Pd3Sn (Pmmn)
functional: PET-OMAD-S (machine-learned potential)
volume: 15.7 Å³/atom
measured: Pd3Sn (Pm-3m): volume 15.61 Å³/atom (diffraction)

GeBi$_2$Te$_4$ (R-3m)
functional: LDA
volume: 30.7 Å³/atom
measured: volume 29.61 Å³/atom (diffraction)

LaNi2P2 (I4/mmm), at 6 GPa
functional: CHGNet 0.3.0 (machine-learned potential)
volume: 14.7 Å³/atom
measured: LaNi2P2 (I4/mmm) at ambient pressure: volume 15.47 Å³/atom (diffraction)

Ag$_2$ZnSiSTe$_3$ (Cm)
functional: PET-OMAD-S (machine-learned potential)
volume: 26.7 Å³/atom